Simulation summary

Crystal; Symmetry; System; Method; Result; lab value
hexagonal MnGe; P6/mmm; on the lattice of MnSn; HISS; "DOS within ~0.2 eV of E_F 0.338 states/eV per atom; spin polarization ratio near the Fermi energy 8.68 %; maximum atom-resolved spin moment 4.526 μB"; unstrained MnGe (B20 cubic, P213): ordered moment 1.83 μB (for Mn, 10 K, neutron powder diffraction)
trigonal Co₂SnGe₂; P3̄m1; -; vdW-DF-cx; DOS within ~0.2 eV of E_F 0.583 states/eV per atom; -
tetragonal LuRuSn; P4/nmm; -; PBEsol+SOC; DOS within ~0.2 eV of E_F 0.631 states/eV per atom; -
tetragonal CaLu₂AlO; P4/mmm; on the lattice of CaY2AlO; SCAN+rVV10; DOS within ~0.2 eV of E_F 0.495 states/eV per atom; -
cubic ScZn₅; F4̄3m; -; r2SCAN-L; DOS within ~0.2 eV of E_F 0.440 states/eV per atom; -
orthorhombic TaV₂Mo₃; Cmmm; -; optB86b-vdW; DOS within ~0.2 eV of E_F 0.661 states/eV per atom; -
orthorhombic LuSi; Cmcm; on the lattice of HfSi; r²SCAN; DOS within ~0.2 eV of E_F 0.518 states/eV per atom; -
trigonal Ta₄CP₂N; P3̄m1; -; LDA+SOC; DOS within ~0.2 eV of E_F 0.448 states/eV per atom; -